| compound | symmetry | method | remark | result | lab value |
|---|---|---|---|---|---|
| chalcopyrite zinc germanium phosphide | I-42d | DFT (LDA) | - | single-crystal elastic constant C44 70.01 GPa | - |
| CdZnSn₂O₆ | R3 | MACE-MPA-0 (machine-learned potential) | - | single-crystal elastic constant C44 17.75 GPa; polycrystalline Poisson's ratio ν (Hill average) 0.374; longitudinal sound velocity v_l (polycrystalline) 5.128 km/s; transverse sound velocity v_t of the polycrystalline aggregate 2.303 km/s; elastic Debye temperature θ_D 331.9 K | - |
| Si₅CGe₄ | R3m | PET-OMAD-S (machine-learned potential) | - | single-crystal elastic constant C44 44.48 GPa | - |
| Ti2TaW3 | P3m1 | EAM (force field) | - | single-crystal elastic constant C44 68.74 GPa; polycrystalline Poisson's ratio ν (Hill average) 0.298; longitudinal sound velocity v_l (polycrystalline) 4.698 km/s; transverse sound velocity v_t of the polycrystalline aggregate 2.518 km/s; elastic Debye temperature θ_D 326.1 K | - |
| NiClI | R3m | PET-OMat-S+D3(BJ) (machine-learned potential) | - | single-crystal elastic constant C44 11.96 GPa; polycrystalline Poisson's ratio ν (Hill average) 0.286 | - |
| NbSiC2 | P63mc | PET-OMAD-S (machine-learned potential) | - | single-crystal elastic constant C44 43.19 GPa | - |
| TiNbO₄ | P-42₁m | SevenNet-l3i5 (machine-learned potential) | - | single-crystal elastic constant C44 73.36 GPa; highest zone-center phonon frequency of the computed cell 580.9 cm^-1 | - |
| AgCrSeTe | R3m | DFT (LDA) | - | single-crystal elastic constant C44 22.58 GPa; max. atomic spin moment m_s 2.680 Bohr magnetons | - |
| ZnCd₂Mn₃Te₆ | P312 | SevenNet-l3i5 (machine-learned potential) | not the ground state | single-crystal elastic constant C44 5.92 GPa; highest zone-center phonon frequency of the computed cell 153.6 cm^-1 | - |
| In₄GaTe₅ | R-3m | SevenNet-0 (machine-learned potential) | - | single-crystal elastic constant C44 20.92 GPa | - |
| GaBP2 | R3m | PET-OMat-S (machine-learned potential) | - | single-crystal elastic constant C44 66.76 GPa; polycrystalline Poisson's ratio ν (Hill average) 0.221; Vickers hardness predicted by an empirical model 10.78 GPa; longitudinal sound velocity v_l (polycrystalline) 7.357 km/s; transverse sound velocity v_t of the polycrystalline aggregate 4.401 km/s; elastic Debye temperature θ_D 574.8 K | - |
| ScGaO₃ | R32 | MACE-MPA-0 (machine-learned potential) | - | single-crystal elastic constant C44 68.35 GPa; highest zone-center phonon frequency of the computed cell 628.1 cm^-1; polycrystalline Poisson's ratio ν (Hill average) 0.311; longitudinal sound velocity v_l (polycrystalline) 7.536 km/s; transverse sound velocity v_t of the polycrystalline aggregate 3.943 km/s; elastic Debye temperature θ_D 590.6 K | - |
| In₂AlGaSn₈P₄ | P-6m2 | PET-MAD-S 1.6 (machine-learned potential) | - | single-crystal elastic constant C44 10.88 GPa; highest zone-center phonon frequency of the computed cell 220.1 cm^-1 | - |
| Ta₄Zn₅ | I4/mmm | PET-MAD-S 1.6 (machine-learned potential) | - | single-crystal elastic constant C44 86.30 GPa; polycrystalline Poisson's ratio ν (Hill average) 0.302 | - |
| HfZrN2 | P-6m2 | DFT-PBE | - | single-crystal elastic constant C44 112.0 GPa; polycrystalline Poisson's ratio ν (Hill average) 0.253 | - |
| ScInGa2O6 | P-3m1 | SevenNet-l3i5 (machine-learned potential) | - | single-crystal elastic constant C44 93.06 GPa | - |
| Ca3CoTiO6 | R-3c | CHGNet 0.3.0 (machine-learned potential) | - | single-crystal elastic constant C44 43.33 GPa; highest zone-center phonon frequency of the computed cell 603.5 cm^-1; polycrystalline Poisson's ratio ν (Hill average) 0.307; longitudinal sound velocity v_l (polycrystalline) 6.425 km/s; transverse sound velocity v_t of the polycrystalline aggregate 3.392 km/s; elastic Debye temperature θ_D 488.9 K | - |
| Sn₂GeSi₅ | R3m | GFN1-xTB (tight binding) | - | single-crystal elastic constant C44 25.94 GPa; polycrystalline Poisson's ratio ν (Hill average) 0.312; Vickers hardness predicted by an empirical model 4.483 GPa | - |
| Ta₃Nb₃CN₅ | P4mm | PET-OMat-S (machine-learned potential) | - | single-crystal elastic constant C44 72.08 GPa; polycrystalline Poisson's ratio ν (Hill average) 0.317 | - |
| alpha-quartz GeO2 | P3121 | DFT-PBE | - | single-crystal elastic constant C44 33.23 GPa; polycrystalline Poisson's ratio ν (Hill average) 0.222; longitudinal sound velocity v_l (polycrystalline) 4.239 km/s; transverse sound velocity v_t of the polycrystalline aggregate 2.534 km/s; elastic Debye temperature θ_D 343.1 K | C44 37 GPa (single crystal, Brillouin scattering), longitudinal speed of sound 4.1 km/s (α-quartz, polycrystal), transverse speed of sound 2.55 km/s (α-quartz, polycrystal); GeO2 (amorphous, vitreous): Poisson's ratio 0.19 (77 K); GeO2 (tetragonal, P42/mnm): Debye temperature 870 K |
| InBPAs | P3m1 | PET-MAD-S 1.6 (machine-learned potential) | - | single-crystal elastic constant C44 40.39 GPa; polycrystalline Poisson's ratio ν (Hill average) 0.259; Vickers hardness predicted by an empirical model 7.239 GPa; longitudinal sound velocity v_l (polycrystalline) 5.447 km/s; transverse sound velocity v_t of the polycrystalline aggregate 3.106 km/s; elastic Debye temperature θ_D 382.9 K | - |
| Co₃Ni₄Cu₃ | P3m1 | EAM (force field) | - | single-crystal elastic constant C44 51.14 GPa; polycrystalline Poisson's ratio ν (Hill average) 0.308 | - |
| Hg₄ZnTe₅ | I-4m2 | Stillinger-Weber (force field) | - | single-crystal elastic constant C44 17.51 GPa; polycrystalline Poisson's ratio ν (Hill average) 0.346; longitudinal sound velocity v_l (polycrystalline) 2.899 km/s; transverse sound velocity v_t of the polycrystalline aggregate 1.407 km/s; elastic Debye temperature θ_D 147.4 K | - |
| In₂SeS | P-3m1 | PET-OMat-S+D3(BJ) (machine-learned potential) | - | single-crystal elastic constant C44 11.86 GPa | - |
| Zn2SeTe | P-4m2 | Stillinger-Weber (force field) | - | single-crystal elastic constant C44 37.03 GPa; polycrystalline Poisson's ratio ν (Hill average) 0.315; longitudinal sound velocity v_l (polycrystalline) 4.637 km/s; transverse sound velocity v_t of the polycrystalline aggregate 2.410 km/s; elastic Debye temperature θ_D 272.3 K | - |
| In3Al3N4P2 | P3m1 | MACE-MPA-0 (machine-learned potential) | - | single-crystal elastic constant C44 43.99 GPa; polycrystalline Poisson's ratio ν (Hill average) 0.315; Vickers hardness predicted by an empirical model 6.934 GPa | - |
| CdPSe3 | R-3 | PET-OMAD-S+D3(BJ) (machine-learned potential) | - | single-crystal elastic constant C44 14.59 GPa; polycrystalline Poisson's ratio ν (Hill average) 0.280 | - |
| MnCoFe5Ni | P4/mmm | MEAM (force field) | - | single-crystal elastic constant C44 118.0 GPa; highest zone-center phonon frequency of the computed cell 285.7 cm^-1 | - |
| In₇AlN₈ | P-42m | PET-OMat-S (machine-learned potential) | - | single-crystal elastic constant C44 84.95 GPa; polycrystalline Poisson's ratio ν (Hill average) 0.293; Vickers hardness predicted by an empirical model 9.190 GPa | - |
| TaRuCoAl | P4mm | MACE-MPA-0 (machine-learned potential) | - | single-crystal elastic constant C44 94.70 GPa; polycrystalline Poisson's ratio ν (Hill average) 0.311; longitudinal sound velocity v_l (polycrystalline) 5.671 km/s; transverse sound velocity v_t of the polycrystalline aggregate 2.971 km/s; elastic Debye temperature θ_D 410.6 K | - |
| MgZn5O6 | P31m | MACE-MPA-0+D3(BJ) (machine-learned potential) | - | single-crystal elastic constant C44 35.15 GPa | - |
| In₂AlNP₂ | P3m1 | DFT-PBEsol | doubtful | single-crystal elastic constant C44 32.69 GPa; polycrystalline Poisson's ratio ν (Hill average) 0.349; Vickers hardness predicted by an empirical model 4.398 GPa; longitudinal sound velocity v_l (polycrystalline) 5.258 km/s; transverse sound velocity v_t of the polycrystalline aggregate 2.530 km/s; elastic Debye temperature θ_D 310.8 K | - |